rock-salt HfC (Fm-3m), -2% biaxial strain in the (001) plane
functional: PBEsol
remark: without LO-TO splitting
highest zone-center phonon: 506 cm⁻¹

monoclinic niobium platinum silicide Nb5Pt3Si8 (Pm)
functional: PBEsol
density of states within about 0.4 eV of the Fermi level: 0.447 states/eV per atom

orthorhombic Cd2SSe (Pmn21), +1.2% [100]/[010] shear strain
functional: PBEsol
energy relative to the unstrained cell: 0.178 meV/atom
shear stress: 0.177 GPa

orthorhombic AlBN2 (Pmm2), at 2 GPa
functional: LDA
volume: 10.5 Å³ per atom

cubic AlB3As4 (P-43m), (001) biaxial strain, ε = -1.5%
functional: PBEsol
density: 4.790 g/cm³
mean distance to the nearest neighbour: 2.140 Å
shortest distance from Al to its first shell of neighbours: 2.310 Å
longest distance from Al to its first shell of neighbours: 2.310 Å
strain normal to the (001) plane: 1.038 %

monoclinic Nb3Ta3C4N2 (Pm)
functional: PBE
density of states within about 0.4 eV of the Fermi level: 0.438 states/eV per atom

orthorhombic strontium titanium tin oxide Sr2TiSnO6 (Pmm2), with the lattice vectors of Ba2TiSnO6
functional: r²SCAN
remark: doubtful
hole mass (harmonic mean over directions): 1.201 m_e

tetragonal Al2NP (P-4m2), with the lattice vectors of Ga2NP
functional: PBE
bulk modulus: 96 GPa

trigonal hafnium chromium antimonide HfCrSb2 (P-3m1), (0001) biaxial strain, ε = -1%
functional: PET-OMat-S (machine-learned potential)
energy relative to the unstrained cell: 1.050 meV/atom
mean in-plane stress, positive in tension: -0.722 GPa

monoclinic CaBa2B2O6 (C2/m)
functional: PET-OMAD-S (machine-learned potential)
volume: 13.6 Å³ per atom
measured: volume = 13.76 Å³/atom (diffraction)

trigonal SnGeC4 (P3m1)
functional: PET-MAD-S 1.6 (machine-learned potential)
lowest optical phonon at the zone centre (negative if imaginary): 104.2 cm⁻¹

orthorhombic Fe-Co-Pt-Ni compound Fe3Co4PtNi4 (Pmm2)
functional: LDA
magnetic moment: 1.39 μB per atom